Computed values

DFT (PBE) run on Ni5Pt (Pmmm, orthorhombic), -1% uniaxial strain along [001] finished: density of states within about 0.2 eV of the Fermi energy = 1.625 states/eV per atom, degree of spin polarisation around EF = -75.22 %, maximum local spin moment = 0.690 Bohr magnetons, ΔE vs. the undeformed cell = 0.882 meV/atom, axial stress under uniaxial loading (tensile positive) = -2.403 GPa
DFT (PBEsol) run on ReMoS2Se2 (P3m1, trigonal) finished: total DOS at the Fermi energy = 0.507 states/eV per atom
rev-vdW-DF2 run on Cd2SSe (P4/nmm, tetragonal) finished: ΔEf = -0.55 eV/atom
DFT (PBEsol) run on Ga4Na (I4/mmm, tetragonal), +0.5% uniaxial strain along [001] finished: cell volume per atom = 20.0 Å³/atom [experimental value: unstrained Ga4Na (I4/mmm): volume 20.17 Å³/atom (diffraction)]